Calculated properties

compound; symmetry; system; expt.; theory; remark; result
CaSrSn2O6; P4/mmm; at 8 GPa; -; PET-OMAD-S (machine-learned potential); -; volume 12.6 Å³ per atom
rhombohedral Zr2HfNb2N5 (zirconium hafnium niobium nitride); R3m, #160; -; -; PET-OMAD-S (machine-learned potential); -; volume 11.2 Å³ per atom
trigonal CrTiNbN3 (chromium titanium niobium nitride); P3m1, #156; (11-20) in-plane biaxial strain of +1%; -; DFT (PBEsol); -; volume 9.5 Å³ per atom
MnNi2; I4/mmm; -; -; DFT (PBEsol); "not the ground state; doubtful"; net moment 0.26 μB per atom
hexagonal Ni8In3Bi intermetallic; P-6m2, #187; -; -; vdW-DF-C09; -; energy of formation 0.07 eV per atom
orthorhombic ordered W0.25Mo0.75Se2; Imm2, #44; (010) in-plane biaxial strain of +1.6%; -; optB88-vdW; -; hole mass (harmonic mean over directions) 0.782 m_e
FeTa2O6; P42/mnm; -; -; DFT (PBE); -; net moment 0.44 μB per atom
orthorhombic Nb2CN; Pmmm, #47; [010] axis strained uniaxially by +2.25%; -; WC; -; density of states within about 0.4 eV of the Fermi level 0.430 states/eV per atom
trigonal cadmium silicon arsenide; P3m1, #156; -; CdSiAs2 (I-42d): formation enthalpy = -74.5 kJ/mol; DFT-LDA; -; energy of formation 0.08 eV per atom
trigonal ordered ZnS0.875Se0.125; P3m1, #156; [0001] axis strained uniaxially by +1%; -; PET-OMAD-S (machine-learned potential); -; "energy relative to the unstrained cell 0.705 meV/atom; uniaxial stress, positive in tension 1.157 GPa"
TaCoW2; F-43m; +2% biaxial strain in the (001) plane; -; SevenNet-0 (machine-learned potential); not the ground state; volume 15.4 Å³ per atom
PtSb2; Pa-3; on the lattice of PtBi2; unstrained PtSb2 (Pa-3): band gap = 0.11 eV (single crystal, thermal gap, from intrinsic region 120-300 K, resistivity vs temperature); DFT (PBEsol); -; computed band gap 0.00 eV
tetragonal Li2SrTa2Te7 (lithium strontium tantalum telluride); I4/mmm, #139; -; -; DFT (PBE); doubtful: it includes the strain energy of another functional's geometry; energy of formation -0.41 eV per atom
Ta2O5; Cmmm; -3% uniaxial strain along [100]; unstrained Ta2O5 (Amm2): band gap = 4.0 eV (powder, diffuse reflectance); HSE06@PBE; -; computed smallest direct gap 4.647 eV
Cs2NiO2; I4/mmm; -; a = 4.407, c = 13.561 Å (298 K, powder X-ray diffraction); DFT (PBEsol); -; "lattice constant a 4.353 Å; lattice constant c 13.39 Å; density 4.665 g/cm³; mean distance to the nearest neighbour 2.219 Å; shortest distance from Cs to its first shell of neighbours 3.025 Å; longest distance from Cs to its first shell of neighbours 3.093 Å"
L11 NiCu; -; -; -; r2SCAN meta-GGA; doubtful; density of states within about 0.2 eV of the Fermi level 0.801 states/eV per atom
tetragonal InNaO (indium sodium oxide); P4/mmm, #123; +1.5% (001) biaxial strain, out-of-plane dimension fixed; -; DFT (PBE); -; "mean distance to the nearest neighbour 2.321 Å; shortest distance from O to its first shell of neighbours 2.256 Å; longest distance from O to its first shell of neighbours 2.452 Å"
CuAu-ordered In0.5Ga0.5Sb; -; (110) in-plane biaxial strain of -1.5%; -; PBE+D3; -; "energy relative to the unstrained cell 3.048 meV/atom; mean in-plane stress, positive in tension -1.036 GPa"
tetragonal TiWO5 (titanium tungsten oxide); I4mm, #107; -; -; DFT-LDA; -; volume 17.1 Å³ per atom
orthorhombic ordered Cd0.5Zn0.5S0.5Se0.5; Pmm2, #25; pressurized to 0.5 GPa; -; GLLB-SC; -; hole mass (harmonic mean over directions) 0.342 m_e
orthorhombic GeBi2S2Te2; Imm2, #44; pressurized to 6 GPa; -; DFT (PBE); -; computed band gap 0.00 eV
tetragonal Rb2LiBiCl6 (rubidium lithium bismuth chloride); P4/mmm, #123; -; -; revPBE; -; computed band gap 1.58 eV
matlockite-type BaFCl; P4/nmm, #129; -; C13 = 31.9 GPa (sound velocities), C33 = 65.6 GPa (sound velocities), C44 = 20.4 GPa (sound velocities); DFT (PBE); -; "elastic constant C13 32.30 GPa; elastic constant C33 57.79 GPa; elastic constant C44 18.11 GPa; Poisson's ratio (Hill average) 0.308; longitudinal speed of sound in a polycrystal 3.829 km/s; transverse speed of sound in a polycrystal 2.018 km/s"
La2OSe2; -; 2D sheet; -; DFT (PBE); -; electron affinity 4.39 eV
trigonal Al3NPAs; P3m1, #156; -; -; SevenNet-l3i5 (machine-learned potential); -; volume 17.9 Å³ per atom
monoclinic PtPdSi2 (platinum palladium silicide); P21/m, #11; -; -; SevenNet-l3i5 (machine-learned potential); -; volume 15.3 Å³ per atom
trigonal PtCu2 intermetallic; P-3m1, #164; -; -; r2SCAN meta-GGA; -; "density 13.67 g/cm³; mean distance to the nearest neighbour 2.552 Å; lattice constant a 2.676 Å; lattice constant c 6.310 Å; mean distance from the Pt site to its 12 nearest neighbours 2.673 Å"
PbSi5Ge6; P3m1; -; -; AM05; -; density of states within about 0.4 eV of the Fermi level 0.122 states/eV per atom
ZrPCl; P3m1; +0.8% biaxial strain in the (0001) plane; -; DFT-LDA; -; "energy relative to the unstrained cell 1.180 meV/atom; mean in-plane stress, positive in tension 1.062 GPa"
rhombohedral LuYCu6 intermetallic; R-3m, #166; in the LuYAg6 lattice; -; DFT (PBEsol); -; density of states within about 0.2 eV of the Fermi level 0.550 states/eV per atom
rocksalt zinc telluride; -; -; ZnTe (F-43m): volume = 28.22 Å³/atom (diffraction); DFT-LDA; -; volume 22.3 Å³ per atom
monoclinic ordered GaP0.4As0.6; Cm, #8; [100] axis strained uniaxially by +1.5%; unstrained GaP0.4As0.6 (alloy, F-43m): band gap = 1.91 eV (300 K); DFT (PBE); -; computed band gap 0.92 eV